Simulation summary

DFT-PBEsol gives HfTaCd [P4/nmm] (on the lattice of HfTaAg) an out-of-plane (c-axis) ρλ product of 20.73 10⁻¹⁶ Ω m².
Experiment gives GeRu (P213) a band gap of 0.15 eV (B20 cubic, ceramic, electrical resistivity). GW (G0W0 from HSE06) gives B20 GeRu [#198] (remark: doubtful) a theoretical lowest direct band-gap energy E_dir of 0.634 eV.
SevenNet-l3i5+D3(BJ) (machine-learned potential) predicts that tetragonal S4SnZn2 [#82] has an E_form of -0.7 eV atom⁻¹.
MACE-MPA-0 (machine-learned potential) gives CaAuSi [P4/nmm] a GH of 28.69 GPa, an E_Hill of 75.26 GPa, a C11 of 108.2 GPa, a C12 of 29.45 GPa, a C13 of 55.02 GPa and a C33 of 108.0 GPa.